Computed values

PBEsol predicts that WAlS4 (space group Cmmm) has a calculated band gap of 0.00 eV.
HSE06 gives BaSrCaRuO6 (space group I-4) (remark: doubtful) a calculated band gap of 0.60 eV.
HSE06+D3(BJ) gives TiSnPtS6 (space group R3) (at 6 GPa) a calculated band gap of 0.59 eV.
HSE06 gives Hf2PdIn (space group P4/mmm) (at the lattice parameters of Hf2CuIn) a calculated band gap of 0.00 eV.
HSE06 gives Ba2LaFeO6 (space group Fm-3m) (at the lattice parameters of Ba2ScFeO6) (remark: doubtful: two programs disagree under PBEsol) a calculated band gap of 2.45 eV.
HISS predicts that BaMgAg (space group P4/nmm) has a calculated band gap of 0.00 eV.
HSE06 predicts that palladium ditelluride (PdTe2) (space group Pa-3) has a calculated band gap of 0.00 eV. Experimentally, PdTe2 (P-3m1) has a band gap of 0 eV (a metal, no gap).
HSE06 predicts that In2Al5P3As4 (space group R3m) has a calculated band gap of 1.48 eV.
DD-PBE0 gives InSe (space group C2/m) a calculated band gap of 1.40 eV. When InSe (phase not stated) is measured, the band gap is 1.32 eV (0 K).
HSE06 gives Ta3AsP2 (space group Fdd2) a calculated band gap of 0.00 eV.
r²SCAN gives Hg4Se3Te (space group Amm2) a calculated band gap of 0.00 eV.
M06-SX predicts that MgCuSi (space group P4/nmm) has a calculated band gap of 0.00 eV.
r2SCAN+SOC predicts that CuAl7 (space group Pmmm) has a calculated band gap of 0.00 eV.
r2SCAN+SOC gives TiTaCu (space group P4/nmm) (at 3 GPa) a calculated band gap of 0.00 eV.
HSE06 predicts that NiCoS2 (space group P-4m2) (remark: not the ground state) has a calculated band gap of 0.00 eV.
HSE06+D3(BJ) predicts that BiSb3P4Se4 (space group P1) has a calculated band gap of 1.36 eV.
HSE06 predicts that TiNiAs (space group P63/mmc) has a calculated band gap of 0.00 eV.
HSE06 predicts that AgMg2GaO4 (space group I-42m) has a calculated band gap of 2.44 eV.
vdW-DF2 gives LiSc2NbO6 (space group R3) (biaxial ε∥ = +4.5%, (0001) plane) a calculated band gap of 3.60 eV.
r²SCAN predicts that NaAg3HfS4 (space group P-43m) has a calculated band gap of 1.73 eV.
PBEsol predicts that CuSi (space group Immm) (at 5 GPa) has a calculated band gap of 0.00 eV.
HSE06 predicts that Ag2LaYSe4 (space group P2/m) has a calculated band gap of 2.47 eV.
ωB97X gives FrYSe2 (space group R-3m) (uniaxial strain ε = +0.8% along [11-20]) a calculated band gap of 7.04 eV.
HISS+SOC gives Li2LuBiTe4 (space group P2/m) a calculated band gap of 1.34 eV.
DD-r2SCANH predicts that Te2SeSO8 (space group Cm) has a calculated band gap of 5.09 eV.
HSE06 predicts that FrRb3I4 (space group Cmmm) has a calculated band gap of 4.69 eV.
r2SCAN+SOC predicts that YAu2Ge2 (space group I4/mmm) (at 9 GPa) has a calculated band gap of 0.00 eV.
Hartree-Fock predicts that CsCuS (space group Cmcm) (uniaxial strain ε = -1.2% along [010]) has a calculated band gap of 9.22 eV.
HSE06 gives K2SrSnTe4 (space group I-42m) (uniaxial strain ε = +1.5% along [100]) a calculated band gap of 1.77 eV.
r²SCAN gives HfPtZn (space group P-62m) a calculated band gap of 0.00 eV.
HSE06 gives Rb2AuH5 (space group I4mm) a calculated band gap of 2.54 eV.
HSE06 gives KNaS (space group P63/mmc) a calculated band gap of 3.28 eV.